Calculated properties

PBEsol run on BiSb3Se3Te3, sheet, +2% uniaxial strain in its plane, at right angles to a shortest lattice vector finished: lattice constant a = 4.125 Å, lattice constant b = 7.327 Å, mean distance to the nearest neighbour = 2.862 Å, height between the outermost atoms = 7.286 Å, shortest distance from Se to its first shell of neighbours = 2.711 Å, longest distance from Se to its first shell of neighbours = 2.902 Å
r2SCAN run on Co3Cu3In2Bi2 in Pmm2 finished: theoretical band gap = 0.0 eV
revPBE run on CoTe2, sheet, +2% biaxial strain in its plane finished: work function = 4.8 eV
rigid-ion Morse (force field) run on Li8 O6 Sn1 in #185 finished: elastic constant C44 = 26.18 GPa, Poisson's ratio (Hill average) = 0.402, longitudinal speed of sound in a polycrystal = 6.640 km/s, transverse speed of sound in a polycrystal = 2.686 km/s, elastic Debye temperature = 418.9 K
LDA run on Ga6AsN5 in P31m finished: mean electron mass = 0.10 electron masses
MACE-MPA-0 (machine-learned potential) run on La3Al2GaO9 in P-3m1 finished: energy of formation = -3.2 eV per atom
WC run on Co1 Ni1 Se2 in #164, +2% (0001) biaxial strain finished: density of states within about 0.2 eV of the Fermi level = 0.836 states/eV per atom, mean Fermi velocity = 3.342 10⁵ m/s
HSE06@PBE run on Al1 Ga5 P6 in #156 finished: theoretical band gap = 2.3 eV
AM05 run on Ge1 Si5 in #51, under 4.5 GPa finished: hole mass (harmonic mean over directions) = 0.208 m_e
HSE06@PBE run on S2 W1 in #194 finished: theoretical band gap = 1.3 eV [measured: band gap 1.4 eV (indirect, bulk)]
rigid-ion Morse (force field) run on ordered Ge0.25Si0.75O2 in #5, ε_[010] = -1%, uniaxial finished: volume = 14 Å³ per atom
LDA run on Ga1 Sn1 in #194 finished: volume = 23 Å³ per atom
PBEsol run on karrooite (MgTi2O5), -1% (100) biaxial strain finished: theoretical band gap = 2.8 eV [measured: unstrained MgTi2O5 (pseudobrookite, Cmcm): band gap 3.4 eV]
PBEsol run on NbSnS2 in P63/mmc, at 6 GPa finished: volume = 19 Å³ per atom [measured: NbSnS2 (P63/mmc) at ambient pressure: volume 20.78 Å³/atom (diffraction)]
PBEsol run on Nb1 Si2 Ti1 in #65, +1.2% (001) biaxial strain finished: lattice constant a = 3.578 Å, lattice constant b = 4.538 Å, lattice constant c = 7.426 Å, density = 5.425 g/cm³, mean distance to the nearest neighbour = 2.560 Å, shortest distance from Si to its first shell of neighbours = 2.542 Å
MACE-MPA-0 (machine-learned potential) run on Ni4B3 in C2/c, +1% biaxial strain in the (001) plane finished: energy relative to the unstrained cell = 2.122 meV/atom, mean in-plane stress, positive in tension = 3.931 GPa
PBE run on 21R-SiC, -1.6% (0001) biaxial strain finished: lattice constant a = 3.046 Å, lattice constant c = 53.31 Å, density = 3.265 g/cm³, mean distance to the nearest neighbour = 1.872 Å, shortest distance from Si to its first shell of neighbours = 1.872 Å, longest distance from Si to its first shell of neighbours = 1.899 Å [measured: unstrained SiC (21R, R3m): a = 3.073, c = 52.78 Å; unstrained SiC (6H, P63mc): density 3.22 g/cm³ (ceramic, hot pressed, 92% 6H with minor other polytypes, minimal porosity)]
r2SCAN+D3(BJ) run on β-GaSe in P63/mmc finished: theoretical smallest direct gap = 1.499 eV [measured: smallest direct gap 1.97 eV (powder, diffuse reflectance)]
PBE run on CsCl-type CoSi in #221 (remark: doubtful: the cell is unstable against strain in DFT) finished: bulk modulus = 205 GPa [measured: CoSi (P213): bulk modulus 207 GPa]
PBEsol run on Al6 N5 Sb1 in #156 finished: density of states within about 0.4 eV of the Fermi level = 0.105 states/eV per atom
PBEsol run on cristobalite-type BPO4 in #82, +0.8% (001) biaxial strain finished: volume = 11 Å³ per atom [measured: unstrained BPO4 (I-4): volume 10.38 Å³/atom (diffraction)]
PBE run on ordered Sn0.25Si0.75O2 in #71 finished: volume = 9 Å³ per atom
PBEsol+U run on Ba3 O9 Ti2 Zr1 in #99 finished: theoretical smallest direct gap = 2.327 eV
r2SCAN run on B2 YRh (remark: without LO-TO splitting) finished: top optical phonon = 146 cm⁻¹